DFT results

| compound | space group | system | theory | remark | result | experiment |
|---|---|---|---|---|---|---|
| GeSi₃Ti₃Zr | No. 6 | +0.8% biaxial strain in the (001) plane | GGA-PBEsol | - | maximum first-shell bond length around zirconium 2.919 Å; strain component in the direction normal to (001) -0.689 % | - |
| NbW2Mo3 | C2/m | +1.6% biaxial strain in the (001) plane | PET-MAD-S 1.6 (machine-learned potential) | - | average volume per atom 16.5 Å³/atom | - |
| hexagonal molybdenum phosphide | - | -2.4% biaxial strain in the (0001) plane | GGA-PBE | - | strain component in the direction normal to (0001) 1.578 % | - |
| N₂NbV | No. 25 | - | PET-OMat-S (machine-learned potential) | - | incompressibility 325 GPa | - |
| CoF₇Na₂Zn | No. 46 | - | r2SCAN meta-GGA | - | magnetic moment per atom 0.00 μ_B/atom | - |
| CdMg₂O₄Sn | No. 6 | - | HSE06@PBE | - | calculated energy gap 1.27 eV | - |
| Mg9Eu4Sm7Ni4 | Cmmm | - | PBE+U | - | formation energy per atom -0.14 eV atom⁻¹ | - |
| hexagonal lanthana | - | +3% uniaxial strain along [11-20] | GW (G0W0@PBE) | - | calculated minimum direct band gap 5.280 eV | La2O3 (C-form, Ia-3): optical gap 5.6 eV (film, onset of strong absorption, UV absorption edge) |
| Co₂K₃Na₁₁O₉ | No. 143 | - | PBE+U | - | formation energy per atom -1.40 eV atom⁻¹ | - |
| CsCl-type ruthenium aluminide | - | - | PET-MAD-S 1.6 (machine-learned potential) | - | average volume per atom 13.2 Å³/atom | volume 13.39 Å³/atom (diffraction) |
| ordered In₀.₅Sc₀.₅N | No. 115 | - | GGA-PBEsol | - | minimum optical phonon frequency ω_min at the Γ point (imaginary modes negative) 160.4 1/cm; one-third of the trace of the high-frequency dielectric tensor 6.887 | - |
| ReMoO6 | P4mm | - | GGA-PBEsol | - | density 5.812 g cm⁻³; average nearest-neighbor distance 1.841 Å | - |
| Zr2CN | Pmmm | - | LDA (VWN) | doubtful: it includes the strain energy of another functional's geometry | energy relative to the ordered C2/m structure -2.234 meV atom⁻¹ | - |
| PZT 50/50 (Pb₂ZrTiO₆) | No. 25 | +2% uniaxial strain along [001], other dimensions held | DFT-LDA | - | average electron effective mass 0.32 mₑ | - |
| HfO₄Sn | No. 65 | - | DFT-LDA | - | calculated minimum direct band gap 2.220 eV | - |
| AuBr₂Na | No. 166 | at 0.5 GPa | AM05 | - | calculated minimum direct band gap 0.966 eV | - |